Computed values

formula	space group	case	method	remark	result	experiment
PrB6	Pm-3m	-	vdW-DF-cx	-	ΔHf -0.49 eV per atom	-
TiAu2	I4/mmm	-	rVV10	-	spin magnetic moment μS on the titanium atom 0.49 Bohr magnetons	-
Bi2WO6	Pca21	-	r2SCAN0	-	computed Eg 4.48 eV	-
Co3Al2Si3O12 garnet	-	-	vdW-DF2	-	bulk modulus K 156 GPa	-
monoclinic InTaO4	-	geometry optimized with r2SCAN	mBJ	-	computed minimum direct band gap 5.40 eV	-
NaInO2	R-3m	on the r2SCAN structure	HISS	-	computed Eg 4.54 eV	band gap = 3.9 eV (powder)
Heusler Cu2MnIn	-	-	revPBE	-	unit-cell parameter a 6.265 Å	a = 6.187 Å (diffraction)
romarchite (SnO)	-	-	HSE	-	computed Eg 0.84 eV	band gap = 0.7 eV (indirect, approximate)
Fe2SiO4 olivine	-	-	HSE06+D3	D3 may have made this false	computed minimum direct band gap 3.14 eV	-
Li2SiO3	Cmc2_1	geometry optimized with r2SCAN	B3LYP	-	computed minimum direct band gap 7.90 eV	-
YNi2B2C	I4/mmm	-	r²SCAN	-	average volume per atom 10.7 Å³ per atom	-
Mn3B4	Immm	-	HSE	in its own antiferromagnetic order	magnetization M 0.00 Bohr magnetons per atom	-
rock-salt LiBr	Fm-3m	-	HSE	-	average volume per atom 20.5 Å³ per atom	volume = 20.81 Å³/atom (diffraction)
cubic SrGeO3	-	-	MS2	-	ΔHf -2.31 eV per atom	-
Bi7O5F11	C2	-	vdW-DF2	-	ΔHf -2.25 eV per atom	-
rutile ZnF2	P4_2/mnm	-	r²SCAN	-	maximum phonon frequency at Γ with the non-analytical term correction 521 1/cm	-